In experiments on CdO (Fm-3m), the volume is 12.94 Å³/atom (diffraction). Calculations on wurtzite CdO (started as Cmc21) with SevenNet-l3i5 (machine-learned potential) yield a V/N of 17.1 Å3/atom.

With PET-MAD-S 1.6 (machine-learned potential), we obtain for monoclinic AgBi2F8 (C2/m) (at 20 GPa) a V/N of 10.9 Å3/atom.

Experimentally, LiAlO2 (P41212) has a volume of 10.52 Å³/atom (diffraction). Calculations on tetragonal LiAlO2 (I-42d) (I-4 order) with MACE-MPA-0 (machine-learned potential) yield a V/N of 10.5 Å3/atom.

Calculations on trigonal MnIr3Al2 (P-3m1) (at 20 GPa) with PBEsol yield a V/N of 12.5 Å3/atom.

Calculations on rhombohedral Pb4Sn3Te7 (R3m) with PET-OMat-S (machine-learned potential) yield a V/N of 34.4 Å3/atom.

As measured, unstrained BaAl2O4 (P6322) has a volume of 14.82 Å³/atom (diffraction). With rigid-ion Morse (force field), we obtain for BaAl2O4 (P6322) (+2.4% uniaxial strain along [0001]) a V/N of 14.9 Å3/atom.

With PET-MAD-S 1.6 (machine-learned potential), we obtain for MgLuPd4In2 (R-3m) (+1.5% uniaxial strain along [0001]) a V/N of 17.7 Å3/atom.

With r2SCAN, we obtain for tetragonal TaTiNi2 (P4/mmm) a V/N of 13.8 Å3/atom.

Calculations on KSc2Cl6 (P-31m) with PET-OMat-S (machine-learned potential) yield a V/N of 29.8 Å3/atom.

With MACE-MPA-0 (machine-learned potential), we obtain for tetragonal HfScIr2 (P4/mmm) a V/N of 17.3 Å3/atom.

Calculations on tetragonal YRh2B2C (I4/mmm) with LDA yield a V/N of 11.8 Å3/atom.

With vdW-DF2, we obtain for monoclinic Ag2ZnSi2 (C2/m) (remark: doubtful: this method may have relaxed the cell to another structure than the given one) a V/N of 21.4 Å3/atom.

With SevenNet-0 (machine-learned potential), we obtain for tetragonal MoAu3 (I4/mmm) a V/N of 17.4 Å3/atom.

Calculations on Ir5Zn3 (Cmmm) with vdW-DF2 yield a V/N of 15.6 Å3/atom.

With r2SCAN, we obtain for Lu4ZrAg5 (P4/mmm) a V/N of 21.7 Å3/atom.

In experiments on unstrained CsPbBr3 (Pnma), the volume is 39.66 Å³/atom (293 K, diffraction). Calculations on orthorhombic CsPbBr3 (Pnma) (+2% uniaxial strain along [001]) with r2SCAN yield a V/N of 38.8 Å3/atom.

Calculations on tetragonal V2PdAu (P4/mmm) with r2SCAN+SOC yield a V/N of 14.4 Å3/atom.

Calculations on Ag6Pd (R-3) with LDA yield a V/N of 15.8 Å3/atom.

Calculations on cubic SrMoS3 (Pm-3m) (at 6 GPa) with HSE06 yield a V/N of 20.0 Å3/atom.

Calculations on trigonal CuIF6 (P3m1) with r2SCAN yield a V/N of 18.0 Å3/atom.

Experiment gives unstrained NaAlSi (P4/nmm) a volume of 21.03 Å³/atom (diffraction). With PBEsol, we obtain for NaAlSi (P4/nmm) (+1% biaxial strain in the (001) plane) a V/N of 20.8 Å3/atom.

Calculations on orthorhombic RuCuAl (Imma) with r2SCAN yield a V/N of 12.9 Å3/atom.

Calculations on cubic Y3Tl (Pm-3m) with r2SCAN yield a V/N of 28.7 Å3/atom.

Calculations on monoclinic Ag2CdSiS3Te (Cm) with PET-MAD-S 1.6 (machine-learned potential) yield a V/N of 24.1 Å3/atom.